With DFT (LDA), we obtain for the (100) face of TaCoNi2 in I-4m2 (9.1 Å film) a calculated electronic band gap of 0.00 eV.

With DFT-HSE06, we obtain for Y2PdCuAl4 in Amm2 a N(E) within ~0.2 eV of E_F of 0.223 states/eV per atom.

Calculations on GaAlNP in Pmc21 with HISS yield a calculated E_g^dir of 1.601 eV.

With DFT-PBEsol, we obtain for ScInCr2O8 in P-3m1 (remark: doubtful) a CBM effective mass of 1.17 m₀.

Calculations on the (101) face of Pt3Ga in I4/mcm (9.0 Å film) with DFT-r2SCAN yield a surface energy per unit area of 1.64 J/m².

With DFT-PBEsol, we obtain for neutral Na on the Sn site (Na_{Sn}) in Na2MnSnBr6 in R3 (40-atom cell, from the pure elements) a defect formation enthalpy ΔH_f of -1.33 eV.

Calculations on neutral Pd on the Au site (Pd_{Au}) in Pd6AuZn in P4/mmm (32-atom cell) with MS-PBEl yield a N(E) within ~0.4 eV of E_F of 0.980 states/eV per atom.

Calculations on Co incorporated on the Si sublattice (Co_{Si}) in Hf5Si3 in P63/mcm (1 in 12) with mBEEF yield a N(E) within ~0.4 eV of E_F of 0.573 states/eV per atom.

With WC, we obtain for the (001) surface of CaGa2Al in Pnma (16.7 Å film) a work function of 3.51 eV.

With r2SCAN+D3(BJ), we obtain for Mg incorporated on the Li sublattice (Mg_{Li}) in LiIrF6 in R-3 (1 in 4) (remark: doubtful: the run may have ended in a false, metastable or unconverged electronic or spin state) a N(E) within ~0.4 eV of E_F of 0.335 states/eV per atom and a degree of spin polarisation around E_F of -97.45 %.

Calculations on InSeO3F in P-1 with DFT-HSE06 yield a calculated E_g^dir of 5.303 eV.

With BEEF-vdW, we obtain for the (10-11) face of Y4SeS2 in R-3m (16.6 Å film) a N(E) within ~0.2 eV of E_F of 0.651 states/eV per atom.

With DFT-r2SCAN, we obtain for the (100) face of TiAl2 in Pmmn (6.2 Å film) a surface energy per unit area of 1.49 J/m².

With r2SCAN+rVV10, we obtain for the (001) surface of La3Co in Pnma (16.2 Å film) a surface energy per unit area of 1.04 J/m².

Calculations on a neutral O vacancy (6-fold site) in BaNi2Sn2O7 in I4/mmm (24-atom cell, from the pure elements) with DFT-PBEsol (remark: not the ground state) yield a defect formation enthalpy ΔH_f of 4.06 eV.

With DFT-HSE06, we obtain for Cd incorporated on the Cu sublattice (Cd_{Cu}) in Li5CuO4 in C2/m (1 in 7) a unit-cell parameter a of 4.614 angstrom, a b of 9.249 angstrom, a unit-cell parameter c of 4.601 angstrom, an average distance from the dopant site to its 4 nearest neighbors of 2.061 angstrom and a relative change in mean atomic volume of 1.885 %.

Calculations on neutral interstitial La (La_{i}) in LaCoPoO6 in P312 (27-atom cell, from the pure elements) with r2SCAN+rVV10 (remark: doubtful: it includes the strain energy of another functional's geometry) yield a defect formation enthalpy ΔH_f of -0.88 eV.

Calculations on Co incorporated on the Pd sublattice (Co_{Pd}) (4-fold site) in palladium silicide in P31m (1 in 18) with r2SCAN+rVV10 yield a N(E) within ~0.4 eV of E_F of 0.282 states/eV per atom.

With DFT-HSE06, we obtain for the (11-20) face of YCo2Zn in R3m (6.0 Å film) a magnetic moment of 0.78 Bohr magnetons per atom.

With r2SCAN+D3(BJ), we obtain for Br incorporated on the Cl sublattice (Br_{Cl}) in a sheet of lithium hafnium chloride (1 in 24) (remark: doubtful: it includes the strain energy of another functional's geometry) an energy of substitution of 0.47 eV.

Calculations on the (10-10) face of Zr4CN3 in P-3m1 (13.8 Å film) with DFT-HSE06 yield a calculated electronic band gap of 0.00 eV.

In the lab, Ba3V2O8 (R-3m) shows a band gap of 3.8 eV (powder, diffuse reflectance). With evGW0@r2SCAN, we obtain for barium orthovanadate in R-3m a calculated maximum gap around the Fermi energy of 6.868 eV and a calculated ε(lowest unoccupied) − ε(highest occupied) of 6.868 eV.

With DFT-r2SCAN, we obtain for the (110) face of arsenopyrite-type FeAsSe (11.8 Å film) (remark: doubtful) a highest spin magnetic moment among all atomic sites of 2.759 μB.

Calculations on S substituting for N in SrHN in Cmcm (1 in 16) with DFT-r2SCAN yield a unit-cell parameter a of 5.190 angstrom, a b of 6.549 angstrom, a unit-cell parameter c of 5.496 angstrom, an average distance from the impurity site to its closest neighbour of 1.877 angstrom and a relative change in mean atomic volume of 3.868 %.